First-principles data

| formula | symmetry | case | method | remark | result | experiment |
|---|---|---|---|---|---|---|
| tetragonal Li2SrSnSe4 | No. 121 | - | HSE06 | - | theoretical band gap 2.62 eV | - |
| trigonal TiSiC2 | No. 156 | - | PET-OMAD-S (machine-learned potential) | - | volume 11.6 Å³/atom | - |
| tetragonal Cu3AgCl4 | No. 121 | ε_biax = +1.6% in the (001) plane, all other strains zero | MACE-MPA-0+D3(BJ) (machine-learned potential) | without LO-TO splitting | top optical phonon 222 cm-1 | - |
| trigonal Fe2Co3Ge | No. 164 | uniaxial [0001] strain of -1% | r2SCAN | - | lattice constant a 4.036 Å; lattice constant c 4.902 Å; density 8.669 g/cm³; mean distance to the nearest neighbour 2.438 Å; shortest distance from Fe to its first shell of neighbours 2.432 Å; longest distance from Fe to its first shell of neighbours 2.860 Å | - |
| cubic AlN | No. 216 | uniaxial [111] strain of +1.5% | HSE06 | - | theoretical smallest direct gap 5.407 eV | AlN (F-43m): smallest direct gap = 5.93 eV (film, spectroscopic ellipsometry) |
| tetragonal Fr2K2OCl2 | No. 139 | - | LDA | - | energy of formation -1.75 eV/atom | - |
| monoclinic NaC2S2 | No. 12 | - | r2SCAN | - | energy of formation -0.20 eV/atom | - |
| ZrNiAl-type LaPdSn | - | uniaxial [11-20] strain of +4.5% | HSE06 | - | volume 24.4 Å³/atom | - |
| ZrTaNb4N6 | P-6m2 | - | PBEsol | without LO-TO splitting | top optical phonon 658 cm-1 | - |
| rhombohedral GaAlNP | No. 160 | external pressure of 2 GPa | HSE06 | - | theoretical band gap 0.00 eV | - |
| hexagonal MgZnGa | No. 194 | - | PBEsol | - | volume 17.2 Å³/atom | - |
| Ca2FeO2F2 | I4/mmm | - | r2SCAN | - | lowest optical phonon at the zone centre (negative if imaginary) 148.6 cm⁻¹ | - |
| orthorhombic NbPd2 | No. 71 | - | LDA | doubtful: it includes the strain energy of another functional's geometry | energy of formation -0.46 eV/atom | - |
| orthorhombic TiPdIn | No. 63 | in the HfPdIn lattice | AM05 | - | density of states within about 0.2 eV of the Fermi level 0.946 states/eV per atom; spin polarisation near the Fermi level -5.77 %; largest spin moment on one atom 0.238 μB | - |
| tetragonal CuHg2InSe4 | No. 82 | (001) in-plane biaxial strain of +0.5% | r2SCAN | - | lattice constant a 6.050 Å; lattice constant c 11.81 Å; density 6.880 g/cm³; mean distance to the nearest neighbour 2.507 Å; shortest distance from Hg to its first shell of neighbours 2.691 Å; longest distance from Hg to its first shell of neighbours 2.693 Å | - |
| cubic W3Zn | No. 223 | - | PBEsol | - | electron-phonon coupling constant λ 0.468; electrons' mean free path at 300 K 4.309 nm | - |
| zircon-type LuPO4 | - | external pressure of 4 GPa | PBEsol | - | lowest optical phonon at the zone centre (negative if imaginary) 96.29 cm⁻¹; mean lattice thermal conductivity at 300 K 17.00 W/(m K); lattice thermal conductivity across the c axis at 300 K 15.91 W/(m K); lattice thermal conductivity along the c axis at 300 K 19.16 W/(m K); mean lattice thermal conductivity at 300 K with a single isotope of each element 17.01 W/(m K) | LuPO4 (I41/amd) at ambient pressure: thermal conductivity = 11.97 W/(m K) (polycrystal, 98% dense, 293 K, from thermal diffusivity and specific heat) |
| hexagonal Mo3GaC2 | No. 194 | - | PBEsol | without LO-TO splitting | top optical phonon 663 cm-1 | - |
| tetragonal Hf2MoPd | No. 123 | - | HSE06 | without LO-TO splitting | top optical phonon 210 cm-1 | - |
| trigonal Ca2FeO3 | No. 164 | - | PET-OMat-S (machine-learned potential) | - | volume 12.8 Å³/atom | - |
| Mg2Cu3S4Te | R3m | -3% uniaxial strain along [0001] | HSE06 | - | theoretical band gap 0.00 eV | - |
| KBaI3 | Cmcm | - | r2SCAN | - | mean electronic relative permittivity 3.110; long-wavelength refractive index (mean over directions) 1.764 | - |
| Ba2SmZrO6 | C2/m | - | MACE-MPA-0 (machine-learned potential) | - | lowest optical phonon at the zone centre (negative if imaginary) 48.91 cm⁻¹ | - |
| tetragonal TaNb2Rh3 | No. 123 | - | HSE06 | - | lowest optical phonon at the zone centre (negative if imaginary) 77.55 cm⁻¹ | - |